{"formula": "tetragonal BaCdFP", "sg": "P4/nmm, No. 129", "xc": "derived from HSE06 and from an estimate of the branch point (r2SCAN+rVV10)", "EBP − E_VBM (shifted) [eV]": 0.28}
{"formula": "orthorhombic In2MgN2S2Zn", "sg": "Pca21, No. 29", "xc": "r2SCAN", "net magnetic moment μ [μ_B/atom]": 0.00}
{"formula": "Fm-3m NaBr(100) on Cmc21 Al4CO4(010)", "xc": "r2SCAN+rVV10", "work of separation [J/m^2]": 0.454, "closest atomic contact across the interface [Å]": 2.25, "interface dipole [eV]": -1.80}
{"formula": "Fm-3m NaI(110) on Immm CsS(101), fit 2", "xc": "r2SCAN+rVV10 with HSE06 band edges", "valence band offset Ev(film) − Ev(substrate) [eV]": -0.516, "conduction band offset Ec(film) − Ec(substrate) [eV]": 1.25}
{"formula": "cubic CdF2 (111) deposited on monoclinic BiO2 (111)", "xc": "r2SCAN+rVV10", "work of separation [J/m^2]": 1.32, "closest atomic contact across the interface [Å]": 2.21, "interface dipole [eV]": -0.414}
{"formula": "cubic SrS (100) deposited on hexagonal CdSe (10-10)", "xc": "r2SCAN+rVV10", "work of separation [J/m^2]": 0.459, "closest atomic contact across the interface [Å]": 2.64, "interface dipole [eV]": -1.86}
{"formula": "tetragonal BeTi2", "sg": "I4/mcm, No. 140", "xc": "r2SCAN", "net magnetic moment μ [μ_B/atom]": 0.00}
{"formula": "orthorhombic Ru5Si3 (110) deposited on trigonal Mg3Sb2 (0001)", "xc": "r2SCAN+rVV10", "remark": "this method failed a lab check: work of separation", "work of separation [J/m^2]": 2.61}
{"formula": "P63/mmc TaS2(0001) on Pnnm CuSe2(010)", "xc": "r2SCAN+rVV10", "work of separation [J/m^2]": 0.330, "closest atomic contact across the interface [Å]": 3.08, "ΔΦ (film relative to the substrate) [eV]": 0.894}
{"formula": "I4/mmm In(101) on Fm-3m Rb2PtCl6(111)", "xc": "r2SCAN+rVV10 with HSE06 band edges", "remark": "this method failed a lab check: a barrier's change between two metals on one substrate", "electron barrier height [eV]": 0.576, "hole barrier height [eV]": 2.44}
{"formula": "2H delafossite CuGaO2", "xc": "r2SCAN+U", "compression modulus [GPa]": 172, "measured": "CuGaO2 (delafossite, R-3m): bulk modulus 202 GPa (powder)"}
{"formula": "P42/mnm SnO2(100) on P-4m2 Ga2AsP(100) [zincblende (110)], fit 2", "xc": "r2SCAN+rVV10", "work of separation [J/m^2]": 1.06, "closest atomic contact across the interface [Å]": 1.68, "interface dipole [eV]": 0.519}
{"formula": "Zr5Si3 on GaP(110)", "xc": "r2SCAN", "interface energy E_int [J/m^2]": 0.0704}
{"formula": "Cmcm FeAl6(001) on Pna21 ZnSiN2(100)", "xc": "r2SCAN+rVV10 with HSE06 band edges", "remark": "this method failed a lab check: a barrier's change between two metals on one substrate", "electron barrier height [eV]": 2.30, "hole barrier height [eV]": 2.58}
{"formula": "Pnma MoO3(100) on Cmcm Sr2Ta2O7(010)", "xc": "r2SCAN+rVV10 with HSE06 band edges", "valence band offset Ev(film) − Ev(substrate) [eV]": -2.23, "conduction band offset Ec(film) − Ec(substrate) [eV]": -3.38}
{"formula": "Zn2MnO3", "sg": "Pmc21", "xc": "r2SCAN", "formation enthalpy [eV/atom]": -1.71}